Compound; Space group; System; experiment; Functional; Average volume per atom [Å3/atom]
La1 Na1 O6 Zr2; Amm2; -; -; DFT-LDA; 13.5
SnSiGe2; P3m1; +2% biaxial strain in the (0001) plane; -; DFT-LDA; 24.9
Si; -; -; volume = 20.02 Å³/atom (298 K, diffraction); PET-MAD-S 1.6 (machine-learned potential); 20.2
PbCd2ZnSe4; P3m1; at 6 GPa; -; DFT (PBE); 27.0
H3 I1 Sr2; P-3m1; -; -; DFT (PBE); 20.1
Fe3 La1 Pb2; P6/mmm; under 3 GPa pressure; -; DFT (PBEsol); 19.2
Co1 O6 Sc1 Sr3; R-3c; -; -; PBE+U; 13.4
ZrN; P63/mmc; -; ZrN (Fm-3m): volume = 11.99 Å³/atom (diffraction); r2SCAN+rVV10; 12.5